Task: estimate the PBEsol result for orthorhombic FeCo₄Pt₆Rh (Pmm2).
Answer: volume per atom 13 Å³/atom

Task: estimate the PBEsol result for Li3Tl (Fm-3m).
Answer: volume per atom 18 Å³/atom
Experimentally, Li3Tl (Fm-3m) has a volume of 18.55 Å³/atom (diffraction).

Q: What does PET-OMat-S (machine-learned potential) give for Fe5Ge (P-3m1) (+0.5% biaxial strain in the (11-20) plane)?
A: The volume per atom is 12 Å³/atom.

Q: What does HSE12s give for tetragonal Ca₃CuN₂O (P4/mmm) (uniaxial [001] strain of +3%)?
A: The volume per atom is 15 Å³/atom.

Q: What does SevenNet-l3i5 (machine-learned potential) give for rhombohedral KRuO₃ (R-3)?
A: The volume per atom is 15 Å³/atom.

Task: estimate the Tersoff (force field) result for hexagonal ordered Si₀.₅Ge₀.₅ (P-6m2) (under biaxial strain of +1.5% in the (10-10) plane).
Answer: volume per atom 22 Å³/atom

Task: estimate the r2SCAN+D3(BJ) result for rhombohedral PdCu₂Cd₂ (R-3m).
Answer: volume per atom 15 Å³/atom

Task: estimate the rVV10 result for triclinic C₁₂H₁₂N₂Te₂ (P-1) (under an applied pressure of 1.5 GPa).
Answer: volume per atom 10 Å³/atom
In experiments on C12H12N2Te2 (P-1) at ambient pressure, the volume is 11.63 Å³/atom (93 K, diffraction).

Task: estimate the PBEsol result for monoclinic ordered Hf₀.₅Ti₀.₅MoSi₄ (P2).
Answer: volume per atom 14 Å³/atom

Q: What does HSE06 give for CrCu3 (I4/mmm)?
A: The volume per atom is 13 Å³/atom.

Q: What does r2SCAN give for monoclinic NbMoW₅ (Cm) (under biaxial strain of -3% in the (001) plane)?
A: The volume per atom is 16 Å³/atom.

Task: estimate the PBEsol result for rhombohedral MgLa₂TiO₆ (R-3).
Answer: volume per atom 12 Å³/atom
As measured, MgLa2TiO6 (P21/c) has a volume of 12.10 Å³/atom (diffraction).

Task: estimate the MS1 result for KScTe2 (R-3m).
Answer: volume per atom 33 Å³/atom

Q: What does HSE06 give for rhombohedral RuGaCl₆ (R-3) (under biaxial strain of -3% in the (0001) plane)?
A: The volume per atom is 20 Å³/atom.

Q: What does r2SCAN give for rhombohedral WSiC₂ (R3m) (uniaxial [1-100] strain of -0.8%)?
A: The volume per atom is 12 Å³/atom.

Q: What does PET-OMat-S (machine-learned potential) give for tetragonal PbPdBN (P4/nmm)?
A: The volume per atom is 15 Å³/atom.

Task: estimate the rigid-ion Morse (force field) result for cubic SrSnO₃.
Answer: volume per atom 13 Å³/atom
As measured, SrSnO3 (Pnma) has a volume of 13.07 Å³/atom (diffraction).

Q: What does BEEF-vdW give for tetragonal Sc₂CdGa₂ (P4/mbm) (remark: doubtful: it relaxed to a cell whose proportions differ from the given one's by over 8%)?
A: The volume per atom is 20 Å³/atom.

Q: What does r2SCAN give for Ni3Sn (Fm-3m) (at 8 GPa)?
A: The volume per atom is 12 Å³/atom.
When Ni3Sn (Fm-3m) at ambient pressure is measured, the volume is 13.37 Å³/atom (diffraction).

Task: estimate the CHGNet 0.3.0 (machine-learned potential) result for NiAs-type AlAs (P6₃/mmc) (under biaxial strain of -1% in the (0001) plane).
Answer: volume per atom 18 Å³/atom
Experiment gives unstrained AlAs (F-43m) a volume of 22.67 Å³/atom (diffraction).

Q: What does PBEsol give for cubic MgH₂ (Fm-3m)?
A: The volume per atom is 9 Å³/atom.
In the lab, MgH2 (P42/mnm) shows a volume of 10.27 Å³/atom (diffraction).

Q: What does PET-OMat-S (machine-learned potential) give for CoNi6Sb (P4/mmm)?
A: The volume per atom is 12 Å³/atom.

Q: What does CHGNet 0.3.0+D3(BJ) (machine-learned potential) give for β-GaS (P63/mmc) (+0.75% uniaxial strain along [11-20])?
A: The volume per atom is 21 Å³/atom.
In experiments on unstrained GaS (P63/mmc), the volume is 21.57 Å³/atom (diffraction).

Task: estimate the HSE06 result for Y4Hf3 (I4/mmm) (remark: doubtful: it relaxed to a cell whose proportions differ from the given one's by over 8%).
Answer: volume per atom 28 Å³/atom

Q: What does PET-OMat-S+D3(BJ) (machine-learned potential) give for rhombohedral ordered Cd₀.₅Hg₀.₅Se₀.₅Te₀.₅ (R3m)?
A: The volume per atom is 32 Å³/atom.

Task: estimate the HSE06 result for rhombohedral ordered Ga₀.₆Al₀.₄P₀.₈As₀.₂ (R3m) (under biaxial strain of +1.5% in the (0001) plane).
Answer: volume per atom 21 Å³/atom

Q: What does PBEsol give for orthorhombic BaCaHgP₂ (Cmc2₁)?
A: The volume per atom is 26 Å³/atom.

Q: What does HSE06+D3 give for rhombohedral HfTiSnS₆ (R-3) (uniaxial [11-20] strain of +1.5%)?
A: The volume per atom is 22 Å³/atom.

Q: What does r2SCAN+SOC give for Ti4TaC5 (I4/m) (at 5 GPa)?
A: The volume per atom is 10 Å³/atom.

Task: estimate the PBEsol result for orthorhombic Mg₈S₃O₂SeTe₂ (Pmm2).
Answer: volume per atom 22 Å³/atom

Task: estimate the PET-OMat-S (machine-learned potential) result for TaNbCN (R-3m).
Answer: volume per atom 11 Å³/atom

Q: What does PBEsol give for TaV2Rh3Ni6 (C2/m) (+1.5% biaxial strain in the (100) plane)?
A: The volume per atom is 12 Å³/atom.